First-principles data

- monoclinic Ag2HgGeSe3Te (Cm), at 3 GPa: r2SCAN+SOC (remark: doubtful: the gap is so narrow that the bands may be crossed or inverted) theoretical minimum direct energy gap 0.065 eV
- TiTe2S (P21/m): r2SCAN+SOC density of states N(E) averaged over approximately EF ± 0.4 eV 0.260 states/eV per atom
- orthorhombic tridymite (SiO2) (C2221), -1% [001] uniaxial strain: HSE06 hybrid DFT longest O bond length in the first coordination shell 1.611 angstrom
- tetragonal CsRbCd2P2 (P4mm): GW (G₀W₀@PBEsol) theoretical E_gap 1.03 eV
- 1T-VTe2 (P-3m1), +2.25% shear, axes [1-100] and [11-20]: HSE06+D3(BJ) theoretical E_gap 0.00 eV
- cubic CaMg (Pm-3m), constrained to the CaZn lattice: DFT (PBEsol) density of states N(E) averaged over approximately EF ± 0.2 eV 0.810 states/eV per atom, average vF 5.011 10⁵ m/s, intraband plasma frequency ωp (isotropic average) 5.319 eV, directionally averaged resistivity–mean free path product 10.36 10⁻¹⁶ Ω m²
- Lu2SiO5 (I41/amd): r2SCAN meta-GGA lowest zone-centre optic mode frequency (negative when imaginary) 46.17 cm-1, κl,avg (300 K) 7.034 W/(m K), phonon thermal conductivity perpendicular to the c-axis at 300 K 8.085 W/(m K), isotopically pure lattice thermal conductivity κ_pure at 300 K, averaged over x, y and z 7.042 W/(m K) [experiment: Lu2SiO5 (monoclinic C, C2/c): thermal conductivity = 5.3 W/(m K) (single crystal)]
- PbSn2ZnSeS3 (Cm): r2SCAN meta-GGA density 5.425 g/cc, mean nearest-neighbour distance 2.510 angstrom, a-axis lattice constant 15.57 angstrom, unit cell dimension b 4.042 angstrom, lattice parameter c 6.839 angstrom, angle between the a and c axes of the conventional cell 103.0 °
- trigonal Mo4CuAl3 (P3m1), constrained to the Ti4CuAl3 lattice: HSE06 hybrid DFT theoretical E_gap 0.00 eV
- tetragonal NiAuSn (I4/mmm), +0.75% [100] uniaxial strain: r2SCAN meta-GGA lattice parameter c 12.53 angstrom, density 11.97 g/cc, mean nearest-neighbour distance 2.673 angstrom, shortest Ni–X distance (X in the first shell) 2.652 angstrom, longest Ni bond length in the first coordination shell 2.879 angstrom, mean ε_trans -0.247 %
- monoclinic K4AuI2Cl (P2/m): r2SCAN meta-GGA low-frequency dielectric constant 5.4
- rhombohedral Mg7S2Se3Te2 (R3m): vdW-DF-cx V/N 27.2 Å3/atom
- In2Al2PAs3 (Cm): DFT (PBEsol) ΔHf -0.32 eV per atom
- orthorhombic Sc2Co2Al (Immm): HSE06 hybrid DFT V/N 15.5 Å3/atom
- tetragonal Cs2O8IBr (I-4m2), +1.5% equibiaxial strain in (001): r2SCAN meta-GGA (remark: without LO-TO splitting) highest-frequency Γ mode without LO–TO splitting 889 cm-1
- orthorhombic Y3BiO7 (Cmcm): r2SCAN meta-GGA ΔHf -3.00 eV per atom
- tetragonal LiCa2NS (P4/mmm): LAK theoretical minimum direct energy gap 1.502 eV
- tetragonal CaLa2Zn (P4/mmm): DFT (PBEsol) V/N 31.5 Å3/atom
- trigonal MoZr2C3 (P3m1): DFT (PBEsol) ΔHf 0.02 eV per atom
- trigonal Hf3S3SeTe2 (P31m), +1.12% shear, axes [11-20] and [0001]: r2SCAN+D3(BJ) (remark: without LO-TO splitting) highest-frequency Γ mode without LO–TO splitting 291 cm-1
- SrMg3O4 (Pm-3m): HSE06 hybrid DFT density 3.938 g/cc, mean nearest-neighbour distance 2.279 angstrom, a-axis lattice constant 4.558 angstrom, ⟨dNN⟩ (Mg site, 6-fold coordination) 2.279 angstrom
- orthorhombic AgPdO2 (Pmmm): DFT (PBEsol) electron-phonon resistivity at 300 K 34.1 μΩ cm
- ZrHfZn4 (F-43m), on the lattice of ZrTiZn4: DFT (PBEsol) density of states N(E) averaged over approximately EF ± 0.2 eV 1.163 states/eV per atom
- zinc-blende SiGe, +3.6% equibiaxial strain in (111): DFT (PBEsol) lowest zone-centre optic mode frequency (negative when imaginary) 374.3 cm-1, κl,avg (300 K) 82.69 W/(m K), phonon thermal conductivity perpendicular to the c-axis at 300 K 81.58 W/(m K), lattice contribution to the c-axis thermal conductivity at 300 K 84.90 W/(m K), isotopically pure lattice thermal conductivity κ_pure at 300 K, averaged over x, y and z 116.7 W/(m K)
- tetragonal InGe2NbO8 (I-4m2): mBJ electron effective mass m* 2.61 mₑ
- Be2ZnCdSe4 (Pm): r2SCAN+D3(BJ)-ATM V/N 20.8 Å3/atom
- rhombohedral Sc3C2 (R-3m): HISS density of states N(E) averaged over approximately EF ± 0.2 eV 0.171 states/eV per atom
- monoclinic TiNbC (Cm): r2SCAN+SOC V/N 13.6 Å3/atom
- rhombohedral ZnHg3S3Se (R3m): DFT (PBEsol) shear modulus (VRH average) 17.05 GPa, VRH Young's modulus 46.72 GPa, c11 82.85 GPa, c12 44.85 GPa, c13 45.04 GPa, c33 105.3 GPa
- Y2Sc (Cmcm), on the lattice of La2Sc: r2SCAN meta-GGA theoretical E_gap 0.00 eV
- tetragonal Ta2CrIr (P4/mmm), at 16 GPa: TASK density of states N(E) averaged over approximately EF ± 0.2 eV 0.557 states/eV per atom, average vF 4.402 10⁵ m/s
- wurtzite CdS (P63mc), +1% [0001] uniaxial strain: PET-OMat-S (machine-learned potential) V/N 26.3 Å3/atom [experiment: unstrained CdS (P63mc): volume = 25.12 Å³/atom (diffraction)]